Relaxed structures from a DFT study of P on Te's site in Bi2Te3 (R-3m)

They can include metastable forms and reference structures, such as a clean host or a free molecule. Learned potentials proposed many of the starting structures, and made any amorphous part.

A periodic cell (Bi20PTe29, net moment 1 μB), relaxed in HSE06:
50
Lattice="-10.9873 3.8061 0 -2.1975 6.3435 -10.4599 -2.1975 -8.8809 -10.4599" pbc="T T T"
Te -15.371 1.256 -20.898
Bi -8.778 0.006 -18.899
Bi -13.131 0.078 -18.765
Te -13.188 2.578 -17.155
Te -10.959 -1.299 -17.125
Te -6.61 -1.262 -17.104
Te -4.379 -4.683 -16.609
P -4.43 -2.897 -14.562
Te -13.15 -2.558 -14.273
Te -8.772 -2.492 -14.276
Te -11.015 1.332 -14.277
Te -6.584 1.312 -14.229
Te -13.174 5.127 -14.232
Te -8.772 5.124 -14.219
Bi -13.438 0.042 -12.888
Bi -6.431 -3.801 -12.809
Bi -10.951 -3.771 -12.457
Bi -8.836 0.016 -12.531
Bi -4.419 0.057 -12.516
Bi -6.593 3.819 -12.508
Bi -10.996 3.852 -12.496
Bi -13.155 7.633 -12.504
Te -4.394 -5.064 -10.482
Te -11.022 -1.226 -10.453
Te -6.599 -1.239 -10.468
Te -4.388 2.423 -10.546
Te -8.796 2.534 -10.459
Te -8.794 -5.091 -10.427
Te -2.206 -1.199 -10.38
Te -10.991 6.316 -10.44
Te -6.523 6.289 -10.408
Bi -2.201 -6.321 -8.468
Bi -8.828 -2.495 -8.457
Bi -2.197 1.104 -8.468
Bi -6.592 1.204 -8.452
Bi -4.452 -2.583 -8.4
Bi -10.982 1.234 -8.393
Bi -8.769 5.057 -8.38
Bi -4.33 5.112 -8.178
Te -2.238 -3.857 -6.691
Te -6.64 -3.848 -6.71
Te -4.426 -0.073 -6.69
Te -8.802 -0.041 -6.679
Te -11.01 3.752 -6.685
Te -6.602 3.761 -6.655
Te -2.161 -1.234 -3.755
Te -4.374 2.491 -3.777
Te -8.734 2.588 -3.704
Bi -2.173 1.249 -1.995
Bi -6.574 1.262 -1.988

A periodic cell (Bi20PTe29, charge +1), relaxed in DD-RSH-CAM:
50
Lattice="-10.9873 3.8061 0 -2.1975 6.3435 -10.4599 -2.1975 -8.8809 -10.4599" pbc="T T T"
Bi -8.776 0.017 -18.886
Bi -13.106 0.103 -18.755
Te -10.947 -1.308 -17.102
Te -8.848 2.482 -17.132
Te -13.172 2.581 -17.124
Te -6.616 -1.221 -17.039
Te -4.381 -4.635 -16.502
P -4.435 -2.957 -14.629
Te -13.128 -2.608 -14.321
Te -8.784 -2.497 -14.301
Te -11.009 1.323 -14.315
Te -6.587 1.348 -14.26
Te -13.167 5.157 -14.27
Bi -13.4 -0.048 -12.946
Bi -6.479 -3.856 -12.804
Bi -10.942 -3.782 -12.457
Bi -8.826 0.015 -12.538
Bi -10.993 3.853 -12.52
Bi -6.625 3.861 -12.538
Bi -13.135 7.665 -12.537
Bi -4.433 0.249 -12.437
Te -4.4 2.489 -10.552
Te -4.383 -5.06 -10.482
Te -11.02 -1.219 -10.451
Te -6.583 -1.247 -10.479
Te -8.798 2.534 -10.466
Te -8.782 -5.09 -10.428
Te -2.194 -1.266 -10.392
Te -11.007 6.308 -10.446
Te -6.52 6.28 -10.402
Te -2.192 6.325 -10.434
Bi -2.19 -6.31 -8.455
Bi -2.183 0.981 -8.527
Bi -4.461 -2.603 -8.38
Bi -8.814 -2.484 -8.434
Bi -10.964 1.206 -8.374
Bi -6.604 1.196 -8.43
Bi -8.779 5.055 -8.379
Bi -4.353 5.196 -8.122
Te -2.233 -3.87 -6.651
Te -4.425 -0.083 -6.664
Te -11.017 3.737 -6.664
Te -8.791 -0.046 -6.624
Te -6.604 3.752 -6.634
Te -6.593 -1.212 -3.821
Te -2.166 -1.214 -3.802
Te -4.399 2.466 -3.8
Te -8.719 2.608 -3.747
Bi -6.596 1.247 -2.009
Bi -2.182 1.231 -1.997

A periodic cell (Bi20PTe29, charge -1), relaxed in DD-RSH-CAM:
50
Lattice="-10.9873 3.8061 0 -2.1975 6.3435 -10.4599 -2.1975 -8.8809 -10.4599" pbc="T T T"
Bi -13.16 0.002 -18.882
Bi -8.781 -0.025 -18.854
Te -11.007 -1.317 -17.113
Te -6.6 -1.336 -17.118
Te -13.232 2.479 -17.102
Te -8.824 2.489 -17.111
Te -13.171 -2.463 -14.272
Te -8.73 -2.463 -14.281
Te -11.002 1.336 -14.266
Te -6.579 1.279 -14.265
Te -13.179 5.081 -14.259
Te -8.755 5.125 -14.24
P -4.373 -2.496 -14.068
Bi -6.413 -3.681 -12.631
Bi -4.41 -0.201 -12.614
Bi -13.352 0.133 -12.616
Bi -10.96 -3.756 -12.516
Bi -8.82 0.014 -12.519
Bi -10.989 3.829 -12.511
Bi -6.574 3.786 -12.514
Bi -13.187 7.598 -12.515
Te -8.772 -5.081 -10.461
Te -4.399 -5.081 -10.451
Te -6.587 6.339 -10.463
Te -10.971 6.35 -10.46
Te -11.003 -1.266 -10.44
Te -6.624 -1.271 -10.436
Te -2.199 -1.259 -10.434
Te -8.788 2.533 -10.449
Te -4.382 2.522 -10.44
Bi -2.209 -6.382 -8.402
Bi -8.839 -2.559 -8.42
Bi -4.416 -2.566 -8.39
Bi -11.002 1.233 -8.399
Bi -6.593 1.246 -8.401
Bi -2.202 1.267 -8.395
Bi -4.385 5.017 -8.429
Bi -8.789 5.052 -8.393
Te -8.813 -0.056 -6.657
Te -4.414 -0.051 -6.651
Te -11.008 3.752 -6.652
Te -2.229 -3.869 -6.649
Te -6.606 3.76 -6.649
Te -2.202 3.783 -6.648
Te -2.17 -1.233 -3.795
Te -8.763 2.598 -3.791
Te -4.327 2.621 -3.834
Bi -6.556 1.327 -2.058
Bi -2.182 1.299 -2.074
Te -10.973 3.806 -0.016

A periodic cell (Bi20PTe29, net moment 1 μB), relaxed in DD-RSH-CAM:
50
Lattice="-10.9873 3.8061 0 -2.1975 6.3435 -10.4599 -2.1975 -8.8809 -10.4599" pbc="T T T"
Bi -13.14 0.01 -18.875
Bi -8.76 -0.013 -18.837
Te -10.987 -1.307 -17.103
Te -6.581 -1.324 -17.107
Te -13.21 2.496 -17.097
Te -8.803 2.499 -17.095
Te -13.183 -2.464 -14.276
Te -8.746 -2.468 -14.288
Te -11.014 1.333 -14.274
Te -6.593 1.277 -14.277
Te -13.186 5.078 -14.263
Te -8.763 5.121 -14.239
P -4.393 -2.49 -14.067
Bi -6.433 -3.675 -12.637
Bi -4.43 -0.183 -12.622
Bi -13.372 0.138 -12.624
Bi -10.97 -3.766 -12.518
Bi -8.833 0.02 -12.528
Bi -10.999 3.828 -12.514
Bi -6.583 3.796 -12.511
Bi -13.198 7.6 -12.511
Te -8.771 -5.077 -10.457
Te -10.968 6.35 -10.458
Te -6.581 6.34 -10.46
Te -4.396 -5.079 -10.448
Te -10.996 -1.259 -10.426
Te -6.619 -1.262 -10.432
Te -2.195 -1.257 -10.431
Te -8.782 2.536 -10.449
Te -4.374 2.525 -10.437
Bi -2.187 -6.365 -8.399
Bi -4.396 -2.552 -8.384
Bi -8.819 -2.535 -8.408
Bi -10.981 1.245 -8.391
Bi -6.57 1.256 -8.397
Bi -2.186 1.275 -8.383
Bi -4.364 5.025 -8.407
Bi -8.771 5.06 -8.378
Te -2.209 -3.858 -6.643
Te -8.792 -0.042 -6.646
Te -4.399 -0.039 -6.638
Te -10.992 3.77 -6.635
Te -6.59 3.767 -6.636
Te -2.185 3.79 -6.636
Te -2.176 -1.235 -3.799
Te -8.771 2.595 -3.79
Te -4.34 2.62 -3.831
Bi -2.193 1.298 -2.07
Bi -6.568 1.328 -2.046
Te -10.97 3.808 -0.012

A periodic cell (Bi20PTe29, net moment 1 μB), relaxed in DD-RSH-CAM:
50
Lattice="-10.9873 3.8061 0 -2.1975 6.3435 -10.4599 -2.1975 -8.8809 -10.4599" pbc="T T T"
Te -15.371 1.256 -20.898
Bi -8.776 0.005 -18.887
Bi -13.132 0.074 -18.759
Te -10.96 -1.304 -17.097
Te -6.608 -1.27 -17.076
Te -13.195 2.571 -17.127
Te -4.377 -4.696 -16.588
P -4.429 -2.894 -14.595
Te -13.146 -2.553 -14.298
Te -8.772 -2.485 -14.306
Te -11.009 1.337 -14.307
Te -6.577 1.31 -14.254
Te -13.175 5.125 -14.259
Te -8.77 5.126 -14.248
Bi -13.434 0.052 -12.895
Bi -6.435 -3.796 -12.816
Bi -10.948 -3.772 -12.466
Bi -8.833 0.017 -12.54
Bi -4.415 0.05 -12.522
Bi -6.591 3.818 -12.518
Bi -10.995 3.851 -12.505
Bi -13.153 7.631 -12.516
Te -4.393 -5.061 -10.483
Te -11.027 -1.221 -10.456
Te -6.601 -1.241 -10.465
Te -4.388 2.429 -10.546
Te -8.796 2.535 -10.459
Te -8.787 -5.088 -10.429
Te -2.206 -1.204 -10.379
Te -10.99 6.316 -10.441
Te -6.523 6.287 -10.407
Bi -2.203 -6.321 -8.457
Bi -2.201 1.114 -8.46
Bi -4.454 -2.581 -8.388
Bi -8.831 -2.493 -8.445
Bi -10.984 1.235 -8.382
Bi -6.592 1.206 -8.442
Bi -8.77 5.056 -8.37
Bi -4.333 5.105 -8.174
Te -6.645 -3.851 -6.682
Te -2.241 -3.859 -6.661
Te -4.425 -0.071 -6.662
Te -8.803 -0.042 -6.65
Te -11.017 3.755 -6.659
Te -6.605 3.754 -6.624
Te -2.158 -1.231 -3.785
Te -4.374 2.495 -3.8
Te -8.731 2.591 -3.732
Bi -2.172 1.248 -2.005
Bi -6.573 1.26 -1.998
